Calculated properties

Formula & Symmetry & System & Method & Remark & Computed lowest direct band-gap energy E$_{dir}$ [eV] & expt. \\
\hline
hexagonal BN & - & at 3 gigapascals & GW (G0W0@PBE) & - & 4.854 & BN (hexagonal (layered), P63/mmc): smallest direct gap 6.42 eV (film, 300 K, photocurrent excitation spectroscopy) \\
KNaTa$_2$O$_6$ & #123 & -2.4% (110) biaxial strain & PBE0@PBE & - & 4.884 & - \\
rock salt RbCl & - & - & DFT (r2SCAN) & - & 5.572 & band gap 8.2 eV (NaCl type) \\
SnFCl & P4/nmm & - & DFT (PBEsol) & - & 2.695 & - \\
Sb$_2$Te$_3$ & - & nanosheet, ε$_{biax}$ = -1% in plane & HSE06@PBE & - & 1.268 & - \\
fluorite CdF$_2$ & #225 & -1.2% (001) biaxial strain & GW (G0W0@PBE) & - & 6.365 & unstrained CdF2 (Fm-3m): smallest direct gap 8.7 eV \\
Y2HfTiO7 & Cm & +1% biaxial strain in the (100) plane, other dimensions held & DFT (PBE) & - & 4.320 & - \\
Cu$_6$SnMoS$_8$ & #6 & - & PBE0 & - & 1.778 & - \\
Sc$_3$BN$_4$ & #6 & at 3 gigapascals & hybrid DFT (HSE06) & - & 2.032 & - \\
HfSi$_2$O$_6$ & #21 & constrained to the TiSi$_2$O$_6$ lattice & DFT (PBEsol) & - & 5.249 & - \\
ScGaB2N4 & P-42m & +1.6% uniaxial strain along [110], other dimensions held & DFT (PBE) & - & 2.625 & - \\
ZrS2 & - & sheet, -1% biaxial strain in its plane & HSE06@PBE & - & 2.872 & - \\
Ba$_2$TiPbO$_6$ & #123 & at 5 gigapascals & DFT (PBEsol) & - & 0.430 & - \\
antifluorite K$_2$Se & #225 & +3% (001) biaxial strain & HSE06@PBE & - & 2.988 & - \\
W$_2$MoO$_9$ & #65 & (001) plane strained biaxially by +1.6%, remaining dimensions unchanged & DFT (PBEsol) & - & 0.892 & - \\
ordered Cd$_{0.8}$Hg$_{0.2}$Te & #8 & - & DFT-LDA & - & 0.173 & Cd0.8Hg0.2Te (alloy, F-43m): band gap 1.05 eV (300 K, optical transmission) \\
Cs$_2$ZnBr$_4$ & #62 & under uniaxial strain of +1% in the [010] direction & HSE06@PBE & - & 5.100 & - \\
SnSSe & #8 & -0.8% (001) biaxial strain & HSE06@PBE & - & 1.539 & - \\
3R-MoS$_2$ & #160 & +0.75% (0001) biaxial strain & DFT-LDA & - & 1.684 & - \\
GeSi3 & R3m & +3% biaxial strain in the (0001) plane, other dimensions held & GFN1-xTB (tight binding) & - & 0.771 & - \\
SnGeSi$_4$ & #44 & +1% (001) biaxial strain & HSE06@PBE & - & 0.785 & - \\
ordered Zn$_{0.5}$Cd$_{0.5}$Te & #115 & (001) plane strained biaxially by +3.6%, remaining dimensions unchanged & DFT (r2SCAN) & - & 1.137 & - \\
ordered ZnTe$_{0.75}$S$_{0.25}$ & #8 & under uniaxial strain of +2% in the [010] direction & HSE06@PBE & - & 1.436 & - \\
alpha-quartz SiO2 & P3221 & +2.4% biaxial strain in the (0001) plane, other dimensions held & HSE06@PBE & - & 7.645 & unstrained SiO2 (P42/mnm): optical gap 8.75 eV (single crystal, 290 K, optical absorption threshold) \\
PbTaSbO$_6$ & #216 & - & PW91 & - & 2.870 & - \\
HgZn$_2$SeTe$_2$ & #156 & - & hybrid DFT (HSE06) & - & 0.178 & - \\
Li$_3$PTe$_4$ & #121 & - & HSE06@PBE & - & 1.762 & - \\
CaPbTi$_2$O$_6$ & #99 & - & DFT (r2SCAN) & - & 3.224 & - \\
ordered Sc$_{0.5}$In$_{0.5}$N & #166 & -1% (0001) biaxial strain & DFT (PBE) & - & 1.391 & - \\
4H-SiC & P63mc & -0.8% uniaxial strain along [0001] & hybrid DFT (HSE06) & - & 4.552 & unstrained SiC (3C, F-43m): smallest direct gap 6.0 eV (298 K) \\
1T-SnSe$_2$ & #164 & under uniaxial strain of -1.5% in the [1$\bar{1}$00] direction & revPBE+D3(BJ) & doubtful: the gap is so narrow that the bands may be crossed or inverted & 0.740 & unstrained SnSe2 (CdI2 type (C6), P-3m1): smallest direct gap 1.62 eV (direct transition, optical absorption) \\
cesium palladium iodide Cs2PdI6 & I4/mmm, No. 139 & +1% biaxial strain in the (001) plane & GW (G0W0@PBE) & - & 0.959 & - \\